{"formula": "NaRb₃I₈", "sg": "Cm, #8", "xc": "DFT (r2SCAN)", "mean atomic volume [Å³ per atom]": 49.2}
{"formula": "Al₃GaP₄", "sg": "P3m1, #156", "xc": "DFT (PBEsol)", "frequency of the lowest Γ-point optical mode (negative values denote imaginary frequencies) [cm^-1]": 70.06, "direction-averaged optical dielectric constant": 8.910, "polarization-averaged long-wavelength refractive index": 2.985, "extraordinary minus ordinary refractive index": 0.052}
{"formula": "Ca2IrGaN", "sg": "P4/mmm", "xc": "DFT (LDA)", "mean atomic volume [Å³ per atom]": 17.9}
{"formula": "rutile-type zirconium(IV) oxide", "case": "at 8 GPa", "xc": "hybrid DFT (HSE06)", "theoretical direct gap E_g,dir [eV]": 5.275, "measured": "ZrO2 (monoclinic, P21/c) at ambient pressure: smallest direct gap = 5.3 eV (electron energy loss spectroscopy)"}
{"formula": "Tl₄As₃Bi", "sg": "P-43m, #215", "xc": "MACE-MPA-0 (machine-learned potential)", "Hill-averaged shear modulus G_H [GPa]": 5.07, "Young's modulus (Voigt–Reuss–Hill average) [GPa]": 14.44, "C11 [GPa]": 38.01, "C12 [GPa]": 28.13, "C44 [GPa]": 5.16, "VRH Poisson's ratio": 0.423}
{"formula": "Tl₂GeS", "sg": "I-42d, #122", "xc": "DFT (PBEsol)", "remark": "without LO-TO splitting", "highest optical phonon frequency at Γ [cm^-1]": 210}
{"formula": "Cd3SbBr2Cl", "sg": "Pm", "xc": "DFT (PBEsol)", "frequency of the lowest Γ-point optical mode (negative values denote imaginary frequencies) [cm^-1]": 24.40}
{"formula": "Zn₇Se₄S₂Te", "sg": "Cm, #8", "case": "+3.6% shear strain between [001] and [010]", "xc": "hybrid DFT (HSE06)", "average nearest-neighbor distance [Å]": 2.411, "min. Zn–1NN distance [Å]": 2.346, "d_max from Zn to its first coordination shell [Å]": 2.636}
{"formula": "Mg₅STe₄", "sg": "I-4, #82", "xc": "r2SCAN+rVV10", "theoretical direct gap E_g,dir [eV]": 3.046}
{"formula": "Cd₂NiCo", "sg": "P4/mmm, #123", "xc": "hybrid DFT (HSE06)", "N(E) within ~0.2 eV of E_F [states/eV per atom]": 0.395, "average band velocity magnitude at E_F [10⁵ m/s]": 4.904, "Hill-averaged shear modulus G_H [GPa]": 58.77, "Young's modulus (Voigt–Reuss–Hill average) [GPa]": 152.3, "C11 [GPa]": 219.8, "C12 [GPa]": 46.22}
{"formula": "D019 SnFe₃", "sg": "P6₃/mmc, #194", "xc": "DFT (r2SCAN)", "remark": "doubtful: two programs disagree under PBEsol", "min. Fe–1NN distance [Å]": 2.477}
{"formula": "Mo3Al2Si4", "sg": "C2", "xc": "PET-MAD-S 1.6 (machine-learned potential)", "mean atomic volume [Å³ per atom]": 13.8}
{"formula": "Al₃In₂RhY₃", "sg": "P-62m, #189", "xc": "DFT (LDA)", "E_f [eV/atom]": -0.72}
{"formula": "Sr₂AsBr", "sg": "R-3m, #166", "case": "+2.4% biaxial strain in the (0001) plane", "xc": "DFT (LDA)", "theoretical band gap [eV]": 1.13}
{"formula": "NaLaOSe", "sg": "P4/nmm, #129", "xc": "BLYP", "theoretical direct gap E_g,dir [eV]": 2.942}
{"formula": "AsNO", "sg": "I2₁2₁2₁, #24", "case": "on the lattice of PNO", "xc": "PBEsol+D3", "theoretical direct gap E_g,dir [eV]": 2.714}